Q: What does DFT (PBEsol) give for Al4GaSb5 (Imm2, no. 44) ((010) plane strained biaxially by -2.25%)?
A: The lattice constant a is 4.262 Å, the lattice constant b is 22.12 Å, the lattice constant c is 6.012 Å, the density is 4.608 g/cm³, the mean distance to the nearest neighbour is 2.630 Å and the shortest distance from Al to its first shell of neighbours is 2.632 Å.

Q: What does DFT (PBEsol) give for CdMnSe2 (C2/m)?
A: The lattice constant a is 14.37 Å, the lattice constant b is 3.868 Å, the lattice constant c is 6.763 Å, the density is 6.510 g/cm³, the mean distance to the nearest neighbour is 2.709 Å and the β of the conventional cell is 118.0 °.

Q: What does r2SCAN meta-GGA give for Rh2YSi2 (I4/mmm, no. 139) (2 GPa)?
A: The lattice constant a is 4.028 Å, the lattice constant c is 9.905 Å, the density is 7.252 g/cm³, the mean distance to the nearest neighbour is 2.522 Å, the shortest distance from Si to its first shell of neighbours is 2.380 Å and the longest distance from Si to its first shell of neighbours is 2.418 Å.
Measurements on Rh2YSi2 (I4/mmm) at ambient pressure find a = 4.018, c = 9.897 Å (powder, X-ray diffraction).

Q: What does DFT (PBEsol) give for NiCo2Mn3Ge6 (Cmmm, no. 65)?
A: The lattice constant a is 4.994 Å, the lattice constant b is 8.506 Å, the lattice constant c is 7.874 Å, the density is 7.717 g/cm³ and the mean distance to the nearest neighbour is 2.430 Å.

Task: estimate the DFT (PBEsol) result for C14 Al2Hf (P63/mmc, no. 194) ((0001) plane strained biaxially by +1.6%).
Answer: lattice constant a 5.292 Å, lattice constant c 8.568 Å, density 7.429 g/cm³, mean distance to the nearest neighbour 2.755 Å, shortest distance from Al to its first shell of neighbours 2.571 Å and longest distance from Al to its first shell of neighbours 2.721 Å
In the lab, unstrained Al2Hf (MgZn2 type (C14), P63/mmc) shows a = 5.244 Å. In the lab, unstrained Al2Hf (P63/mmc) shows a density of 7.532 g/cm³ (X-ray).

Q: What does DFT (PBEsol) give for ScCu2AlO4 (C2/m)?
A: The lattice constant a is 11.41 Å, the lattice constant b is 3.025 Å, the lattice constant c is 5.293 Å, the density is 4.836 g/cm³, the mean distance to the nearest neighbour is 1.873 Å and the β of the conventional cell is 98.71 °.

Task: estimate the DFT (PBE) result for InSc3N4 (Pm-3m, no. 221).
Answer: lattice constant a 4.572 Å, density 5.313 g/cm³, mean distance to the nearest neighbour 2.286 Å, shortest distance from Sc to its first shell of neighbours 2.286 Å and longest distance from Sc to its first shell of neighbours 2.286 Å

Q: What does DFT (PBEsol) give for Ti2ZrPb3O9 (P4mm, no. 99) ((001) plane strained biaxially by -3%)?
A: The lattice constant a is 3.835 Å, the lattice constant c is 13.67 Å, the density is 7.870 g/cm³, the mean distance to the nearest neighbour is 2.019 Å, the shortest distance from Pb to its first shell of neighbours is 2.466 Å and the longest distance from Pb to its first shell of neighbours is 2.792 Å.

Q: What does DFT (PBE) give for Nb3ZrC4 (R-3m, no. 166)?
A: The lattice constant a is 3.206 Å, the lattice constant c is 31.44 Å, the density is 7.439 g/cm³ and the mean distance to the nearest neighbour is 2.259 Å.

Task: estimate the r2SCAN meta-GGA result for TaWN2 (Pmm2) (-0.75% biaxial strain in the (001) plane).
Answer: lattice constant a 2.859 Å, lattice constant b 8.634 Å, lattice constant c 5.034 Å, density 15.74 g/cm³, mean distance to the nearest neighbour 2.192 Å and shortest distance from W to its first shell of neighbours 2.182 Å

Task: estimate the r2SCAN meta-GGA result for Cr3Si-type Nb3Sb.
Answer: lattice constant a 5.281 Å, density 9.032 g/cm³, mean distance to the nearest neighbour 2.718 Å, shortest distance from Nb to its first shell of neighbours 2.640 Å and longest distance from Nb to its first shell of neighbours 3.234 Å
Measurements on Nb3Sb (Pm-3n) find a = 5.262 Å (A15) and a density of 8.83 g/cm³ (β-W).

Q: What does DFT-LDA give for InAgAu3 (P3m1, no. 156) ((0001) plane strained biaxially by -1%)?
A: The lattice constant a is 4.431 Å, the lattice constant c is 5.614 Å, the density is 14.15 g/cm³, the mean distance to the nearest neighbour is 2.706 Å, the shortest distance from Au to its first shell of neighbours is 2.682 Å and the longest distance from Au to its first shell of neighbours is 3.163 Å.